Formula  Symmetry  Case  experiment  Method  Remark  V/N [Å³/atom]
Heusler TiRu2Sn  -  -  -  GGA-PBEsol  -  15.1
ordered Zn0.25Cd0.75AlAsO  No. 1  -  -  GGA-PBEsol  -  18.0
In2 N4 Sc1 Y1  No. 160  -  -  PET-OMat-S (machine-learned potential)  -  13.1
Rb2HgSe  Fm-3m  -  -  WC  -  33.8
GdFe2  Fd-3m  -  -  rVV10+U  not the ground state  16.3
HfRe3S6Te2  P3m1  -  -  HSE06+D3(BJ)  -  18.8
ordered Ba0.25Ca0.75Sn2  No. 155  -  -  PET-MAD-S 1.6 (machine-learned potential)  -  33.5
Cd1 F2 N2  No. 12  -  -  HSE06+D3(BJ)  -  16.4
InBPSb  Pmm2  -  -  GGA-PBEsol  -  20.5
Ag2 Al1 Ba1 Mg1  No. 44  -  -  HSE  -  25.7
ZrO2  P42/nmc  -  volume 11.16 Å³/atom (diffraction)  r2SCAN+D3(BJ)  -  11.2
ordered Mg0.5Zn0.5S0.75Se0.25  No. 6  under uniaxial strain of +1.6% in the [010] direction  -  r²SCAN  -  22.1
Pt1 Ti1 Zr1  No. 129  -  -  r2SCAN-L  -  18.1
Sr1 Te1  No. 194  under uniaxial strain of +1.2% in the [11-20] direction  -  GGA-PBEsol  -  36.7
Pb3 S4 Se1 Sn2  No. 160  -  -  DFT-LDA  -  24.4
A15 Mo3Ge  -  -  -  GGA-PBEsol  -  14.8